First-principles data

crystal, symmetry, case, method, calculated band gap [eV], experiment
K₂PdS₂, Cmc2₁, "(010)-oriented surface, 5.7-Å-thick slab", LDA, 0.83, -
Pd2Pt, P-1, -, EV93, 0.00, -
Sc8C2BiPb3, Amm2, -, HSE06, 0.00, -
Rb2CuTaS4, Fddd, -, r²SCAN, 2.60, -
In₄NP₂As, Cm, "(010)-oriented surface, 8.0-Å-thick slab", r²SCAN+rVV10, 1.08, -
ZrMoS2Te2, Cm, "sheet, 1 layer", r²SCAN+rVV10, 0.00, -
CoPd₄Al₅, P4/mmm, -, HSE12s, 0.00, -
Sr₂Ca₄La, P3m1, -, HSE06, 0.00, -
CdGeBr₄, C2/m, "two-dimensional (2D) nanosheet, 2-layer stack", r²SCAN+rVV10, 2.95, -
ScAl3Se4Te2, C2, -, QSGW, 1.50, -
BaHfSe3, Cmcm, -, WC, 0.28, -
V₄GaS₈, F-43m, "(001)-oriented surface, 14.3-Å-thick slab", r²SCAN+rVV10, 0.00, "bulk V4GaS8 (cubic lacunar spinel, F-43m): band gap = 0.26 eV (single crystal, 300 K, infrared reflectivity)"